Q: What does r2SCAN+rVV10 give for Cs2FeGaS4 (space group C2)?
A: The volume per atom is 29.8 Å³/atom.

Q: What does HSE give for NaOCN (space group R3m)?
A: The theoretical smallest direct gap is 6.14 eV.

Task: estimate the HSE result for Cs4PtCN2 (space group C2/m).
Answer: theoretical smallest direct gap 2.42 eV

Q: What does r2SCAN+U give for BaCo2O4 (space group Imm2)?
A: The theoretical smallest direct gap is 1.40 eV.

Q: What does HSE give for LiYW2O8 (space group P2)?
A: The theoretical smallest direct gap is 5.14 eV.

Task: estimate the GGA-PBE result for Ca2Er2Mg3 (space group I4/mmm).
Answer: shear modulus G 18 GPa and elastic modulus 45 GPa

Experiment gives BaSO4 (Pnma) a cohesive energy of 2929 kJ/mol, or 5.06 eV per atom (298.15 K, enthalpy of atomisation at 298 K). Experiment gives BaSO4 (rhombic, Pnma) a density of 4.5 g/cm³.
Q: What does GGA-PBE give for high-temperature cubic BaSO4?
A: The density is 3.84 g/cm³, the energy relative to competing phases is 136 meV atom⁻¹ and the cohesive energy is 5.00 eV/atom.

Q: What does r2SCAN+rVV10 give for Li2CeSe3 (space group Cmmm)?
A: The enthalpy of formation is -1.60 eV/atom.

Q: What does G0W0 with the Bethe-Salpeter equation (from r2SCAN) give for KInBr2 (space group Pnma)?
A: The theoretical G0W0+BSE optical gap is 3.71 eV, the lowest direct exciton energy (G0W0+BSE) is 3.77 eV and the theoretical exciton binding energy included in the optical gap is 0.41 eV.

Task: estimate the r2SCAN+U result for CaMnO2Cl (space group C2/m).
Answer: density 3.33 g/cm³

Q: What does r2SCAN+rVV10 give for KVCl3 (space group P63/mmc)?
A: The magnetic moment per atom is 0.00 μB per atom.

Task: estimate the r2SCAN+U result for Mn2ClF3 (space group Imm2).
Answer: density 3.59 g/cm³ and energy relative to competing phases 100 meV atom⁻¹

Task: estimate the r²SCAN result for CeFe4Ni8 (space group I4/mmm).
Answer: magnetic moment per atom 1.16 μB per atom

Task: estimate the r²SCAN result for Ba2GdCu4O8 (space group Cmmm).
Answer: volume per atom 13.5 Å³/atom

Task: estimate the GGA-PBE result for Na2La2Fe2Cl3 (space group P-3m1).
Answer: magnetic moment per atom 0.22 μB per atom

In the lab, CuMn2O4 (Fd-3m) shows a volume of 10.25 Å³/atom (diffraction).
Q: What does r2SCAN+U give for tetragonal spinel CuMn2O4?
A: The volume per atom is 10.6 Å³/atom.